First-principles data

At the r2SCAN meta-GGA level, Cd2Zn2SeS3 (space group C2) shows a wavenumber of the lowest-lying optical phonon at the Brillouin zone centre (negative if imaginary) of 60.91 cm^-1.

At the PBEsol+SOC level, HfFeIrZn (space group F-43m) shows a magnetization M of 0.22 μB/atom.

At the r2SCAN meta-GGA level, Ga4AlN2As3 (space group R3m) shows an E_f of -0.28 eV atom⁻¹.

According to WC, YZrIn (space group P63/mmc, no. 194) has a density of electronic states g(E) within roughly 0.2 eV on either side of the Fermi level of 1.471 states/eV per atom.

According to r2SCAN meta-GGA, TaAsSe (space group Pbcm, no. 57) has an incompressibility of 128 GPa.

According to r2SCAN meta-GGA, InAlSe2 (space group C2/m, no. 12) has a wavenumber of the lowest-lying optical phonon at the Brillouin zone centre (negative if imaginary) of 28.78 cm^-1.

At the DFT (PBEsol) level, MgZn2F6 (space group P-31m, no. 162) (4 GPa) shows a wavenumber of the lowest-lying optical phonon at the Brillouin zone centre (negative if imaginary) of 71.54 cm^-1, an average high-frequency dielectric constant of 2.419, a polarization-averaged long-wavelength refractive index of 1.555 and a birefringence Δn (ne − no) of -0.047.

At the SevenNet-l3i5 (machine-learned potential) level, Zn5S4Se (space group R3m, no. 160) shows an E_f of -0.79 eV atom⁻¹.

According to DFT (PBEsol), Ba2In3Ge (space group R-3m) has a density of 6.803 g/cc, a mean distance to the closest neighbouring atom of 3.248 Å, a unit-cell parameter a of 6.117 Å, a lattice parameter c of 15.63 Å and a mean bond length between the In site and its 6 nearest neighbours of 3.088 Å.

According to HSE06 hybrid DFT, Nb4ZnAlC2 (space group P-6m2) has an E_f of -0.58 eV atom⁻¹.

At the DFT-LDA level, indium monoxide (space group I4/mmm, no. 139) shows a calculated VBM–CBM gap of 0.73 eV.

At the HSE12s+SOC level, Ge8SSe3Te4 (space group R-3m, no. 166) shows a calculated smallest valence-to-conduction band gap at the same k-point of 0.320 eV.

According to HSE06 hybrid DFT, Fe3Ni2 (space group I4/mmm, no. 139) has a density of electronic states g(E) within roughly 0.4 eV on either side of the Fermi level of 0.514 states/eV per atom, a near-EF spin polarization of -59.40 % and a largest local magnetic moment (spin contribution) of 3.226 μ_B. Experiment gives Fe0.6Ni0.4 (alloy, Fm-3m) an ordered moment of 2.44 μB (polycrystal, for Fe, 298 K, disordered, neutron scattering).

According to HSE06 hybrid DFT, CaLaRu2Sn2 (space group P4mm, no. 99) (biaxially strained by +3% in the (001) plane) has a calculated VBM–CBM gap of 0.00 eV.

According to r2SCAN meta-GGA, NaBaAgGeSe4 (space group I-4) (on the lattice of NaBaAgSnSe4) (remark: without LO-TO splitting) has an ω_max(Γ) of 262 cm^-1.

According to DFT (PBEsol), copper germanide (space group I4/mmm, no. 139) has a ρλ perpendicular to the c-axis of 8.617 10⁻¹⁶ Ω m².

At the r²SCAN-L level, kesterite BeCu2SnS4 shows an average volume per atom of 18.4 Å3/atom.

At the SevenNet-0 (machine-learned potential) level, V4Mo3W (space group Fmmm, no. 69) (remark: doubtful: it relaxed to a cell whose proportions differ from the given one's by over 8%) shows an average volume per atom of 14.7 Å3/atom.

According to vdW-DF3-opt2, K4TeSe (space group P4/mmm, no. 123) has a calculated VBM–CBM gap of 1.91 eV.

At the r2SCAN meta-GGA level, BeCu2SnTe4 (space group I-4, no. 82) (ε = -2.4% along [100], all other strain components zero) shows a wavenumber of the lowest-lying optical phonon at the Brillouin zone centre (negative if imaginary) of 57.86 cm^-1.

According to r2SCAN meta-GGA, SnCd4Se5 (space group I-4, no. 82) has a calculated VBM–CBM gap of 1.54 eV.

According to DFT (PBEsol), niobium monosulfide (space group Cmcm, no. 63) has an average volume per atom of 15.1 Å3/atom. In experiments on NbS (P-6m2), the volume is 15.55 Å³/atom (diffraction).

According to SevenNet-0 (machine-learned potential), full-Heusler MnNi2Sb has an E_f of -0.14 eV atom⁻¹.

At the LMBJ level, CsSrAs (space group P4/nmm, no. 129) shows a harmonic mean of the directional hole effective masses of 1.265 m0.

According to r2SCAN meta-GGA, AgAl7 (space group P4/mmm, no. 123) has a unit-cell parameter a of 4.006 Å, a lattice parameter c of 8.032 Å, a density of 3.822 g/cc and a mean distance to the closest neighbouring atom of 2.832 Å.

According to r2SCAN meta-GGA, LaLuCo2Si2 (space group Imma) (-1.2% uniaxial strain along [100]) has an average volume per atom of 18.4 Å3/atom.

At the HSE06 hybrid DFT level, HfIrRhNi (space group Pmmm, no. 47) (remark: doubtful: it includes the strain energy of another functional's geometry) shows an E_f of -0.75 eV atom⁻¹.

At the DFT (PBEsol) level, NiAs-type titanium monosulfide (biaxially strained by -0.8% in the (10-10) plane) shows an average volume per atom of 14.1 Å3/atom. Experiment gives unstrained TiS (P63/mmc) a volume of 15.18 Å³/atom (diffraction).

According to r2SCAN meta-GGA, BaMn2Sn2 (space group I4/mmm, no. 139) (+2.25% shear, axes [100] and [001]) has a calculated VBM–CBM gap of 0.00 eV.

At the HSE06 hybrid DFT level, TlLiCd3O4 (space group Cm, no. 8) (cell parameters taken from CsLiCd3O4) shows a calculated VBM–CBM gap of 2.32 eV.

At the HSE06 hybrid DFT level, AgRhSe2 (space group R-3m, no. 166) (cell parameters taken from NaRhSe2) shows a calculated smallest valence-to-conduction band gap at the same k-point of 1.253 eV.

At the r2SCAN meta-GGA level, Sc3IrRh2Ga3 (space group P-62m, no. 189) shows an E_f of -0.91 eV atom⁻¹.